LaAl12 (I4/mmm), (310) surface
functional: r2SCAN
surface energy: 1.0 J/m2

rhombohedral WMnMg2O6(10-10) surface (R3)
functional: HSE06, as a correction to r2SCAN+U+rVV10
ionisation energy by HSE06: 5.27 eV
electron affinity by HSE06: 2.08 eV

tetragonal Mo4N3 (I4/mmm)
functional: r2SCAN
volume: 11 Å³/atom

monoclinic Zr3N4 (C2/m), NM calculation
functional: r2SCAN
density: 5.75 g/cm³
cohesive energy: 6.97 eV/atom
observed: Zr3N4 (phase not stated): density = 5.9 g/cm³

monoclinic InVO4 (C2/m)
functional: PBEsol
shear modulus: 39 GPa
Young's modulus: 105 GPa

triclinic Bi3SbO7(100) surface (P-1), against: water
functional: band alignment (HSE06, as a correction to r2SCAN+rVV10)
remark: from the mean of two faces 1.4 eV apart
margin for making hydrogen at pH 7 by HSE06: 1.61 eV
margin for making oxygen at pH 7 by HSE06: 0.75 eV
limiting margin for splitting neutral water by HSE06: 0.75 eV

monoclinic RhIn15Te8S16 (Cm)
functional: HSEsol
calculated band gap: 1.3 eV

Zr3TiO8 (P1)
functional: r2SCAN+rVV10
volume: 11 Å³/atom

Na4AlZrSi2O8(PO4) (Cc)
functional: r2SCAN
volume: 12 Å³/atom

trigonal ordered Mg0.2Zn0.8Te (P3m1), C_i
functional: r2SCAN+rVV10
volume that one added C atom takes up: 3.5 Å³
change of the cell's net moment with one C atom added: 0.00 μB

monoclinic GaAu3K3 (C2/m)
functional: r2SCAN
bulk modulus: 26 GPa

triclinic ZrLu2O5 (P-1)
functional: HSEsol
formation energy: -3.7 eV/atom

triclinic Rh15CoNi8O32 (P-1)
functional: HSE06
remark: the magnetic order is undecided
magnetic moment: 0.0 μB/atom

trigonal Nb7LaO19 (P321)
functional: r2SCAN
volume: 13 Å³/atom
observed: volume = 12.58 Å³/atom (diffraction)

TlV2Te4 (C2/m)
functional: r2SCAN+rVV10
formation energy: -0.5 eV/atom

orthorhombic ZnBa3O4 (Pnma)
functional: r2SCAN
density: 6.31 g/cm³
energy above competing phases: 86 meV/atom
cohesive energy: 4.81 eV/atom

tetragonal In2CuPSe2(001) surface (I-4m2)
functional: r2SCAN+rVV10
remark: may be polar
surface energy: 1.1 J/m2

tetragonal Sc5SiS4 (I4/m)
functional: PBEsol
formation energy: -1.8 eV/atom

beta-BiKS2(10-11) surface
functional: r2SCAN+rVV10
surface energy: 0.5 J/m2

hexagonal Mo3CsS3(21-30) surface (P63/m)
functional: r2SCAN
surface energy: 0.2 J/m2

MgIn7Si4F24 (P-43m)
functional: r2SCAN
volume: 16 Å³/atom

Rh2HfAl (I4/mmm), (112) surface
functional: the study of adsorption in HSE06 (starting from r2SCAN's structures)
adsorption energy of H by HSE06: -0.68 eV
adsorption energy of S by HSE06: -1.951 eV
adsorption energy of H less that of S by HSE06: 1.27 eV

tetragonal In2MnZn4Te8 (I-4m2)
functional: r2SCAN+rVV10
bulk modulus: 40 GPa

cubic BeZn3Se4 (P-43m)
functional: HSE06
magnetic moment: 0.0 μB/atom